r²SCAN gives La4Zr3O12 (P-1) (remark: without LO-TO splitting) a highest Γ-point phonon frequency of 687 cm^-1. r²SCAN predicts that CsMgPO₄·6H₂O (F4̄3m) (remark: has imaginary modes; without LO-TO splitting) has a highest Γ-point phonon frequency of 3328 cm^-1. r²SCAN gives La₂Ag₂O₂SeS (P4mm) (remark: without LO-TO splitting) a highest Γ-point phonon frequency of 449 cm^-1. r²SCAN predicts that MgGa2SnN4 (I-42m) (remark: without LO-TO splitting) has a highest Γ-point phonon frequency of 668 cm^-1. r²SCAN predicts that lithium tin sulfide (Li₄SnS₄) (Pnma) (remark: without LO-TO splitting) has a highest Γ-point phonon frequency of 469 cm^-1. r²SCAN+U gives rubidium manganese zirconium fluoride (RbMnZrF₇) (Cmcm) (remark: has imaginary modes; without LO-TO splitting) a highest Γ-point phonon frequency of 583 cm^-1. r²SCAN+rVV10 gives bismuth tin telluride (Bi₂Sn₂Te₅) (P3̄m1) (remark: without LO-TO splitting) a highest Γ-point phonon frequency of 141 cm^-1. r²SCAN gives indium tungsten oxide (In₂W₃O₁₂) (Pbcn) (remark: without LO-TO splitting) a highest Γ-point phonon frequency of 1032 cm^-1. r²SCAN+rVV10 predicts that sodium calcium bromide (Na₅CaBr₇) (Cmcm) (remark: without LO-TO splitting) has a highest Γ-point phonon frequency of 214 cm^-1. r²SCAN predicts that Tm2O2S (P-3m1) (remark: without LO-TO splitting) has a highest Γ-point phonon frequency of 495 cm^-1. r²SCAN+rVV10 gives silver gold sulfide (AgAuS₂) (C2/m) (remark: without LO-TO splitting) a highest Γ-point phonon frequency of 326 cm^-1. r²SCAN+rVV10 predicts that C3H8ON2 (Fdd2) (remark: without LO-TO splitting) has a highest Γ-point phonon frequency of 3429 cm^-1. In experiments on Sr2NiTeO6 (C2/m), the highest zone-centre phonon is 762 cm⁻¹ (powder, Raman). r²SCAN+U gives Sr₂NiTeO₆ (I4/m) (remark: without LO-TO splitting) a highest Γ-point phonon frequency of 745 cm^-1. r²SCAN+rVV10 gives rubidium cerium actinium sulfide (Rb₃CeAc₂S₆) (C2/m) (remark: without LO-TO splitting) a highest Γ-point phonon frequency of 243 cm^-1. r²SCAN+rVV10 predicts that Mn2Se3S (Pm) (remark: without LO-TO splitting) has a highest Γ-point phonon frequency of 332 cm^-1. r²SCAN gives lithium tantalum niobium oxide (Li₂TaNbO₆) (R3) (remark: without LO-TO splitting) a highest Γ-point phonon frequency of 902 cm^-1. r²SCAN+U predicts that bismuth scandium chromium oxide (BiScCr₂O₆) (R3) (remark: without LO-TO splitting) has a highest Γ-point phonon frequency of 686 cm^-1. r²SCAN+rVV10 gives copper gallium chloride (CuGa₂Cl₈) (P2₁/c) (remark: without LO-TO splitting) a highest Γ-point phonon frequency of 439 cm^-1. r²SCAN predicts that sodium neodymium titanium oxide (NaNdTiO₄) (P4/nmm) (remark: without LO-TO splitting) has a highest Γ-point phonon frequency of 905 cm^-1. r²SCAN predicts that monoclinic RbTaO3 (C2/m) (remark: without LO-TO splitting) has a highest Γ-point phonon frequency of 876 cm^-1. r²SCAN+U+rVV10 gives CsW3Cl9 (P-3) (remark: without LO-TO splitting) a highest Γ-point phonon frequency of 339 cm^-1. r²SCAN gives SnB₂O₃F₂ (P31m) (remark: without LO-TO splitting) a highest Γ-point phonon frequency of 1043 cm^-1. r²SCAN+U predicts that Co3(BO3)2 (P21212) (remark: without LO-TO splitting) has a highest Γ-point phonon frequency of 1286 cm^-1. r²SCAN predicts that marcasite-type OsP₂ (remark: without LO-TO splitting) has a highest Γ-point phonon frequency of 538 cm^-1.